Computed values

r²SCAN run on LaB2O4Cl (No. 2) finished: volume per atom = 13.6 Å^3/atom [lab value: volume = 13.53 Å³/atom (diffraction)]
AMSET in r2SCAN run on CaBePH (No. 156), temperature: 300, carriers: holes, doping: 19 finished: AMSET-calculated hole mobility μh at 300 K = 124 cm² V⁻¹ s⁻¹, Seebeck coefficient calculated with AMSET at 300 K and a hole concentration of 10¹⁹ cm⁻³ = 185 uV/K, maximum p-type power factor at 300 K from AMSET = 7.3 μW/(cm K²)
r²SCAN run on CaAuBi (F-43m) finished: width of the photon-energy range with indefinite permittivity = 0.00 eV, C* value in CIELAB colour space = 5, L* value = 75, a* value = 2, CIELAB b* = -5, lowest plasma energy Ep over electric-field directions = 1.73 eV
r2SCAN+rVV10 run on CoCuSi2 (No. 225) finished: volume per atom = 11.2 Å^3/atom
r2SCAN, an upper bound run on LiGaSi2O6 (C2) finished: ferroelectric double-well depth = 1.1 meV per atom, energy barrier for polarization reversal = 1.1 meV per atom
HSE run on NaYZnSe3 (No. 160) finished: calculated smallest valence-to-conduction band separation at the same k-point = 2.66 eV
GGA-PBEsol run on NbB (niobium monoboride) (No. 225) finished: αK_T (PBEsol, 300 K) = 3.36 MPa/K
r²SCAN run on Fe3RuN (No. 221) finished: magnetization M = 2.09 μB/atom
r²SCAN run on ordered Hg0.5Zn0.5I2 (No. 82) finished: average electron effective mass = 0.43 m_0
phonons alone in PBEsol, at 300 K run on ScVGeH (I4/mmm) finished: electronic mean free path ℓ at T = 300 K = 7.8 nm
r²SCAN run on K2Li2TiSe4 (C222) finished: position of the strongest Raman peak = 220 1/cm, Raman scattering efficiency of the strongest peak above 50 cm⁻¹ = 759.7 10⁻⁹ per cm and steradian, total Raman dS/dΩ (non-LO modes with ω > 50 cm⁻¹) = 1824.8 10⁻⁹ per cm and steradian, integrated intensity of the strongest Raman peak relative to the total above 50 cm⁻¹ (LO modes excluded) = 42 %, ω_max(Γ) without LO-TO splitting = 472 1/cm
r2SCAN+rVV10 run on SrIn3 (No. 140) finished: ΔEf = -0.40 eV per atom